Calculated properties

## Cu1 Pt1 S2 Sb1 in Pnma, no. 62
r2SCAN+rVV10 results
shear modulus: 38 GPa
Young's modulus: 101 GPa

## K2BrCl in R-3m, (21-34) surface
r2SCAN+rVV10 results
surface energy: 0.29 J/m²

## zinc monoarsenide in Pbca, no. 61, neutral vacant zinc site, Zn-rich
DFT-r2SCAN results
formation energy: 1.08 eV

## ordered In₀.₅Ga₀.₅As₀.₅P₀.₅ in R3m, no. 160
r2SCAN+rVV10 results
formation energy: -0.40 eV per atom

## MgPtSi in Pnma, (210) surface
DFT-r2SCAN results
surface energy: 1.20 J/m²

## Ba1 Cs4 I6(101̄0) in R3̄c, no. 167
r2SCAN+rVV10 results
surface energy: 0.21 J/m²

## Ag2 Mn1 Ni1 O4 in P2/m, no. 10, neutral vacant nickel site, Ni-rich
r2SCAN+U results
formation energy: 4.27 eV

## Zr3SiO in Cmcm, (132) surface
r2SCAN+rVV10 results
work function: 3.54 eV

## Cd1 W31 in Fm3̄m, no. 225
DFT (LDA) results
density: 19.48 g/cm³
energy above competing phases: 68 meV/atom
states at Fermi level: 0.45 per eV per atom

## Ta3Ge in P42/n, (210) surface
DFT-PBEsol results
surface energy: 2.59 J/m²

## Cu2HgSiTe2S2 in C2, interstitial O
the study of a defect (r2SCAN, against HSE06's band edges) results
defect's formation energy in mid-gap, under the growth that favours it: 2.34 eV
interstitial's formation energy in mid-gap, from its element: -2.05 eV

## Ti2IrGa3 in P63/mmc
DFT-r2SCAN results
largest atomic moment: 0.78 μB
magnetisation: 0.25 T
size of the spin polarisation at Fermi level: 55 %
lead of parallel spins over the best other order: 18 meV per magnetic atom

## antiperovskite Cr₃GaN(100) in Pm3̄m, no. 221, no spin
DFT-PBEsol results
surface energy: 2.33 J/m²

## Mg6Bi2PN in Fm-3m
the study of doping limits (r2SCAN, against HSE06's band edges) results
n-type doping limit below the conduction-band bottom: -0.25 eV

## Ge1 O6 Sr1 Te1 in P312, no. 149, ion: Mn2+, site: Sr
a hybrid's calculation of manganese's light (HSE06 ΔSCF on r2SCAN+U's structure, scaled to measurement) results
energy of Mn²⁺'s emission: 2.61 eV

## wurtzite-stannite Cu2CdGeS4 in Pmn21, (010) surface
DFT-r2SCAN results
surface energy: 0.24 J/m²